DFT results

formula	symmetry	case	theory	remark	calculated band gap [eV]	expt.
CaTiN₂ (calcium titanium nitride)	Pmmn	(100) face, 9.0 Å thick film	optB88-vdW	-	1.39	-
In₅AsSb₄	I4̄	(100) face, 10.2 Å thick film	HISS+SOC	doubtful: the cells may differ in a second way, such as a distortion that only some of them made, so their differences needn't come from the stated change	1.27	-
Ba2As5P	Cm	-	B3PW91	-	1.43	-
CoPdCuSn	P3m1	(11-20) surface, 5.8 Å film	HSE06	-	0.00	-
Al₂Ga₄BiScN₈	Pm	-	HSE06	-	1.15	-
Mg₂Cd₂ZnS₅ (magnesium cadmium zinc sulfide)	Cm	(010) face, 8.0 Å thick film	HSE06	-	3.48	-
Ca₂LaIr intermetallic	Pnma	(010) face, 9.6 Å thick film	r2SCAN	-	0.00	-
monoclinic Cu₂SiS₃	-	(010) face, 11.0 Å thick film	HSEsol	-	1.54	bulk Cu2SiS3 (Cc): band gap 2.56 eV (powder)